At the r²SCAN level, Ga2MoO6 (P42/mnm, tetragonal) shows a crystal density of 5.93 g/cm³, a ΔE vs. competing phases of 72 meV per atom and a cohesive energy per atom of 5.16 eV/atom.

According to r²SCAN, Ta3S4 (P63/m) has a shear elastic modulus of 57 GPa and a Young's modulus E of 145 GPa.

At the r2SCAN+rVV10 level, Sr2F5 (Ibam, orthorhombic) shows a ΔEf of -3.7 eV/atom.

According to r²SCAN, Ti5Al2C3 (R-3m) has a surface energy of the most stable facet and termination of 1.83 J/m^2 and a work function Φ for the most stable facet and termination of 4.25 eV.

According to r2SCAN+rVV10, Ho3AsS2 (Immm, orthorhombic) has a bulk modulus B0 of 101 GPa.

Experiment gives InS (Pnnm) a smallest direct gap of 2.58 eV (orthorhombic, single crystal, 10 K, optical absorption) and a band gap of 2.07 eV (β, orthorhombic, indirect). At the HSE level, indium(II) sulfide (InS) (Pnnm, orthorhombic) shows a calculated Eg^dir of 2.55 eV and a calculated Eg^SOC of 2.20 eV.

According to r2SCAN+rVV10, Ba4Sr3Zn (P4/mmm, tetragonal) has a ΔEf of -0.1 eV/atom.

According to r²SCAN, the (112) face of MnAl3 (I4/mmm, tetragonal) (remark: on (112), C next to Al, H to Mn) has an E_ads(dissociated CH4, adjacent fragments, r2SCAN) of 0.71 eV.